Computed values

CoF3 in C2/c
functional: r2SCAN+U
largest atomic moment: 3.10 μB
magnetisation: 0.00 T
lead of parallel spins over the best other order: -129 meV per magnetic atom
experimental value: CoF3 (R-3c): ordered moment = 4.4 μB (for Co, 4.2 K)

MnFe2Cl7 in P-1
functional: r2SCAN+rVV10
largest atomic moment: 4.29 μB
magnetisation: 0.22 T
lead of parallel spins over the best other order: -89 meV per magnetic atom

Ca2MnCo2Ge5 in Ibam
functional: r2SCAN
largest atomic moment: 3.52 μB
magnetisation: 0.00 T
size of the spin polarisation at Fermi level: 0.0 %
lead of parallel spins over the best other order: -50 meV per magnetic atom

RbFeO2 in Pnma
functional: PBE
largest atomic moment: 3.16 μB
magnetisation: 0.00 T
lead of parallel spins over the best other order: -680 meV per magnetic atom
experimental value: RbFeO2 (Pbca): ordered moment = 3.925 μB (for Fe, neutron powder diffraction)

MnTiO2F4 in P1
functional: r2SCAN+U
largest atomic moment: 2.39 μB
magnetisation: 0.00 T
lead of parallel spins over the best other order: -4 meV per magnetic atom

LaBiMn2O6 in R32
functional: r2SCAN
largest atomic moment: 3.39 μB
magnetisation: 0.78 T
size of the spin polarisation at Fermi level: 100 %
lead of parallel spins over the best other order: 14 meV per magnetic atom

LiFeSe2 in R3m
functional: r2SCAN+rVV10
largest atomic moment: 3.50 μB
magnetisation: 0.00 T
lead of parallel spins over the best other order: -250 meV per magnetic atom

Ag3NiF6 in P-1
functional: r2SCAN+U
remark: the magnetic order is undecided
largest atomic moment: 1.67 μB
magnetisation: 0.09 T
lead of parallel spins over the best other order: 0.6 meV per magnetic atom